DFT results

RbAsS2 (space group Cc) | hybrid DFT (HSE06) | computed band gap 2.81 eV
AlCW₂ (space group P6₃/mmc, #194), -1.5% biaxial strain parallel to (101̄0) | r²SCAN+D3(BJ) | computed band gap 0.00 eV
CdPb₃Te₄ (space group C2/m, #12) | hybrid DFT (HSE06) | a-axis lattice constant 15.01 Å | b 4.530 Å | lattice parameter c 7.853 Å | crystal density 7.855 g/cm³ | average distance from each atom to its closest neighbor 3.137 Å | angle between the a and c axes of the conventional cell 99.74 deg
Cd₃GeI₈ (space group R3̄m, #166), +0.5% biaxial strain parallel to (0001) | r²SCAN+rVV10 | lowest zone-center optical phonon frequency (negative if imaginary) 37.74 cm-1
SnTaTi₂ (space group Ama2, #40) | DFT (r2SCAN) | density of states within about 0.2 eV of the Fermi energy 1.377 states/eV per atom
AsLaPt (space group P6̄m2, #187) | DFT-PBEsol | C13 63.26 GPa | C33 137.0 GPa | C44 42.66 GPa | ħω_p (directional average) 2.721 eV | Drude ħω_p (ab-plane component) 2.834 eV | free-carrier plasma energy in the c direction 2.479 eV
O₃PbSr (space group R3̄, #148), same cell size and shape as BaPbO₃ | HISS+SOC | computed band gap 3.28 eV [experimental value: unstrained O3PbSr (Pnma): band gap = 1.76 eV (optical)]
Al₃As₅BGa (space group R3m, #160), -0.75% biaxial strain parallel to (0001) | DFT (r2SCAN) | computed smallest valence-to-conduction band gap at the same k-point 0.585 eV
MgOSr₃ (space group Pm3̄m, #221) | DFT (r2SCAN) | crystal density 3.369 g/cm³ | average distance from each atom to its closest neighbor 2.873 Å | a-axis lattice constant 5.306 Å | average distance from Sr to its 2 nearest neighbors 2.653 Å
TlMgAlCl6 (space group P312) | PET-OMat-S (machine-learned potential) | incompressibility 20 GPa
pyrite-type MgSe₂ (space group Pa3̄, #205) | r²SCAN+rVV10 | formation energy -1.00 eV per atom
Ge₃PbSi₃Sn (space group Pm, #6), +2% biaxial strain parallel to (001) | DFT (r2SCAN) | lowest zone-center optical phonon frequency (negative if imaginary) 45.46 cm-1
HfPtS3Te (space group P3m1) | r²SCAN+rVV10 (remark: without LO-TO splitting) | maximum zone-center phonon frequency (no LO-TO splitting) 329 cm-1
CdS₅SeZn₅ (space group P3m1, #156) | r²SCAN+D3(BJ) (remark: doubtful: it includes the strain energy of another functional's geometry) | formation energy -0.94 eV per atom
O₆PbSn₂Sr (space group R3, #146), -0.8% axial strain in the [0001] direction | DFT-PBEsol (remark: without LO-TO splitting) | maximum zone-center phonon frequency (no LO-TO splitting) 585 cm-1
Se₂Sn (space group Fdd2, #43) | DFT (r2SCAN) | crystal density 4.262 g/cm³ | average distance from each atom to its closest neighbor 2.544 Å | a-axis lattice constant 13.33 Å | b 25.31 Å | lattice parameter c 7.666 Å | ⟨d_NN⟩ (Sn site, 4-fold coordination) 2.547 Å [experimental value: Se2Sn (trigonal, P-3m1): density = 6.01 g/cm³]